## Cr3Si-type Mo3Pt
MACE-MPA-0 (machine-learned potential) results
volume: 15.7 A^3/atom
experiment: volume = 15.50 Å³/atom (diffraction)

## LaEuPo2 (space group P4/mmm)
PBEsol+SOC results
DOS near E_F (about ±0.4 eV): 1.082 states/eV per atom
largest local magnetic moment (spin contribution): 6.590 μ_B
magnitude of the largest atomic orbital magnetic moment: 0.120 μ_B

## ordered Cs1.5Rb0.5S (space group P-4m2), pressure: 0.5 GPa
r2SCAN meta-GGA results
dilatation ΔV/V: -2.927 %

## ordered MgAl0.5Ga0.5AsO (space group Pc)
r2SCAN meta-GGA results
volume: 16.7 A^3/atom

## Ge5Si2C (space group P3m1)
HISS results
DOS near E_F (about ±0.2 eV): 0.030 states/eV per atom

## AlB5N6 (space group P3m1), pressure: 5 GPa
DFT (PBEsol) results
volume: 6.5 A^3/atom

## Pd2Ga3 (space group P-3m1)
HSE12s results
minimum optical phonon frequency ω_min at the Γ point (imaginary modes negative): 96.74 cm⁻¹

## Na2AcYTe4 (space group P2/m)
PET-OMat-S (machine-learned potential) results
E_f: -1.36 eV/atom

## Cu2HfAs2 (space group P-3m1)
WC results
DOS near E_F (about ±0.2 eV): 0.145 states/eV per atom

## CsAgHfF6 (space group P312), +4.5% shear, axes [1-100] and [11-20]
PET-OMat-S (machine-learned potential) results
remark: without LO-TO splitting
top zone-centre optical mode: 559 cm⁻¹

## NbMoSi4 (space group C2/m), at 4.5 GPa
r2SCAN+D3(BJ) results
volume: 13.5 A^3/atom

## MgP2 (space group Pna21)
DFT (PBEsol) results
conduction-band effective mass: 0.49 m_e